Computed values

According to r2SCAN, LaMn2Si2 [I4/mmm] (under -1.5% of biaxial strain in the (001) plane) has a density of states N(E) averaged over approximately E$_{F}$ ± 0.4 eV of 0.565 states/eV per atom, a near-E$_{F}$ spin polarization of -29.20 % and a highest spin magnetic moment among all atomic sites of 2.335 Bohr magnetons. Experiment gives unstrained LaMn2Si2 (I4/mmm) an ordered moment of 2.4 μB (for Mn, roughly, the total moment in a canted structure, at 2 K, by neutron diffraction).
According to HSE03, Ce$_{3}$HfO$_{8}$ [Pm$\bar{3}$m, #221] has a computed band gap of 3.18 eV.
According to MACE-MPA-0+D3(BJ) (machine-learned potential), a neutral As monovacancy in Mg$_{2}$AsI [P3m1, #156] (36-atom cell, from the pure elements) has a defect formation enthalpy ΔH$_{f}$ of 3.07 eV.
At the r2SCAN level, In incorporated on the Cd sublattice in CdMg$_{3}$O$_{4}$ [Amm2, #38] (1 in 4) (remark: doubtful: it includes the strain energy of another functional's geometry) shows a substitutional energy of -0.02 eV.
At the PET-OMat-S+D3(BJ) (machine-learned potential) level, CdZnCl4 [P2/m] shows a G$_{H}$ of 10.03 GPa and a VRH Young's modulus of 26.18 GPa.
At the LDA level, Mg incorporated on the Bi sublattice (next to 2 S and 4 Te) in Bi$_{4}$Sb$_{2}$STe$_{8}$ [P$\bar{1}$, #2] (1 in 8) (remark: doubtful: it includes the strain energy of another functional's geometry) shows a substitutional energy of -1.01 eV.
According to PBEsol, O incorporated on the N sublattice (next to 3 Sc and 3 Y) in Y$_{2}$ScInN$_{4}$ [R3m, #160] (25% O) has an a-axis length of 3.329 Å, a c-axis length of 32.31 Å, an average bond length at the dopant site (6 nearest neighbors) of 2.366 Å and a relative change in volume per atom of -1.130 %.
At the PBE level, Au substituting for Cu in Cu2Al3 [R-3m] (25% Au) shows a density of states N(E) averaged over approximately E$_{F}$ ± 0.4 eV of 0.307 states/eV per atom.
At the PBEsol level, Cu incorporated on the Ag sublattice in L12 AgAu$_{3}$ [Pm$\bar{3}$m, #221] (1 in 8) shows a density of states N(E) averaged over approximately E$_{F}$ ± 0.4 eV of 0.290 states/eV per atom.
At the r2SCAN level, a neutral Nb vacancy (site 2 of 3) in TaNb5As6 [P-6m2] (36-atom cell) shows an average outward relaxation of the first-neighbor shell around the defect of -0.019 Å and a greatest distance moved by any host atom of 0.052 Å.
At the HSE03 level, In3Ga3As4PSb [Pm] (remark: doubtful: it includes the strain energy of another functional's geometry) shows a ΔH$_{mix}$ relative to In$_{3}$Ga$_{3}$As$_{5}$Sb (Pm) and In$_{3}$Ga$_{3}$P$_{5}$Sb (Pm) of 4.263 meV per atom.
At the PBEsol level, a (110)-oriented Y$_{2}$Sc$_{3}$N$_{5}$ surface [I4/mmm, #139] (7.0 Å film) shows an electron affinity of 3.13 eV.